Hf$_3$RhMn$_2$Al$_3$ [No. 189]; DFT (PBEsol); density of states within about 0.2 eV of the Fermi level: 0.779 states/eV per atom; spin polarisation near the Fermi level: -8.58 %; shear modulus (Hill average): 46.91 GPa; Young's modulus (Hill average): 125.5 GPa; elastic constant C11: 196.2 GPa; elastic constant C12: 94.91 GPa
Pd$_2$PtC$_2$ [No. 5], under biaxial strain of -4.5% in the (010) plane; DFT (r2SCAN); density of states within about 0.2 eV of the Fermi level: 0.379 states/eV per atom; energy relative to the unstrained cell: 31.85 meV/atom; mean in-plane stress, positive in tension: -9.793 GPa
Y$_2$Sc$_2$BiTe$_3$ [No. 65]; BEEF-vdW; density of states within about 0.2 eV of the Fermi level: 0.666 states/eV per atom
Ag$_2$CuAl$_5$ [No. 65]; rMS-RPBEl; density of states within about 0.2 eV of the Fermi level: 0.332 states/eV per atom
CaCo$_2$As$_2$ [No. 139], with the lattice vectors of YCo$_2$As$_2$; HSE03; density of states within about 0.2 eV of the Fermi level: 0.305 states/eV per atom; spin polarisation near the Fermi level: 5.24 %; largest spin moment on one atom: 1.016 μB [experimental value: unstrained CaCo2As2 (I4/mmm): ordered moment 0.37 μB (for Co, 10 K, saturation magnetisation)]
As₂CeRu₂ [I4/mmm]; DFT-LDA; density of states within about 0.2 eV of the Fermi level: 1.451 states/eV per atom; spin polarisation near the Fermi level: 36.41 %; largest spin moment on one atom: 0.355 μB
FeCoPd6 [P4/mmm], at 5 GPa; DFT-LDA; density of states within about 0.2 eV of the Fermi level: 1.413 states/eV per atom; spin polarisation near the Fermi level: -59.06 %; largest spin moment on one atom: 3.110 μB
Ce$_3$Co$_2$Zn$_2$ [No. 12], pressure: 6 GPa; DFT (PBEsol); density of states within about 0.2 eV of the Fermi level: 1.510 states/eV per atom
Ca$_2$CuRh$_3$ [No. 166]; AM05; density of states within about 0.2 eV of the Fermi level: 1.005 states/eV per atom
Nb$_3$Ru [No. 63], under biaxial strain of +3% in the (001) plane; OFR2; density of states within about 0.2 eV of the Fermi level: 0.616 states/eV per atom
ZrTiN2 [C2/m], -3% uniaxial strain along [100]; DFT (PBEsol); density of states within about 0.2 eV of the Fermi level: 0.379 states/eV per atom; energy relative to the unstrained cell: 11.14 meV/atom; uniaxial stress, positive in tension: -11.01 GPa
TaPt$_6$Sn [No. 123]; DFT (r2SCAN); density of states within about 0.2 eV of the Fermi level: 0.482 states/eV per atom
ScBi$_2$S$_4$ [No. 166]; DFT (r2SCAN); density of states within about 0.2 eV of the Fermi level: 0.395 states/eV per atom
CoGaAl$_2$ [No. 63], under biaxial strain of -1% in the (010) plane; hybrid DFT (HSE06); density of states within about 0.2 eV of the Fermi level: 0.218 states/eV per atom; energy relative to the unstrained cell: 1.537 meV/atom; mean in-plane stress, positive in tension: -1.896 GPa
RhCo$_4$Ga$_5$ [No. 123], uniaxial [001] strain of +1%; hybrid DFT (HSE06); density of states within about 0.2 eV of the Fermi level: 0.314 states/eV per atom; spin polarisation near the Fermi level: -20.55 %; largest spin moment on one atom: 1.216 μB
TiFe$_2$CoNi [No. 99]; DFT (r2SCAN); density of states within about 0.2 eV of the Fermi level: 0.843 states/eV per atom; spin polarisation near the Fermi level: -65.11 %; largest spin moment on one atom: 3.126 μB
Fe$_2$CrCSn [No. 123], under biaxial strain of +1% in the (001) plane; r2SCAN+SOC; density of states within about 0.2 eV of the Fermi level: 0.676 states/eV per atom; largest spin moment on one atom: 1.802 μB; largest orbital moment on one atom, in size: 0.031 μB
In$_3$Al$_2$P$_5$ [No. 12], under biaxial strain of -2.4% in the (001) plane; DFT-LDA; density of states within about 0.2 eV of the Fermi level: 0.413 states/eV per atom
ZnScBi [No. 129]; DFT (r2SCAN); density of states within about 0.2 eV of the Fermi level: 0.471 states/eV per atom
Zr$_2$Pt$_2$GaAl [No. 187], applied [1$\bar{1}$00]–[0001] shear of +6.75%; DFT (PBEsol); density of states within about 0.2 eV of the Fermi level: 0.540 states/eV per atom; energy relative to the unstrained cell: 9.804 meV/atom; shear stress: 2.975 GPa
ScTa$_5$ [No. 8], pressure: 1 GPa; DFT-LDA; density of states within about 0.2 eV of the Fermi level: 1.105 states/eV per atom
Mg$_2$Ir$_2$Ga$_3$ [No. 12], +2.4% biaxial strain parallel to (001), zero out-of-plane strain; DFT (r2SCAN); density of states within about 0.2 eV of the Fermi level: 0.373 states/eV per atom; mean in-plane stress, positive in tension: 4.517 GPa
Ti$_2$PSe$_2$ [No. 166]; r2SCAN+D3(BJ); density of states within about 0.2 eV of the Fermi level: 0.397 states/eV per atom
URhAl [No. 189]; LDA+SOC; density of states within about 0.2 eV of the Fermi level: 1.849 states/eV per atom; largest spin moment on one atom: 1.123 μB; largest orbital moment on one atom, in size: 1.410 μB [experimental value: ordered moment 0.94 μB (ZrNiAl type, for U, polarized neutron diffraction)]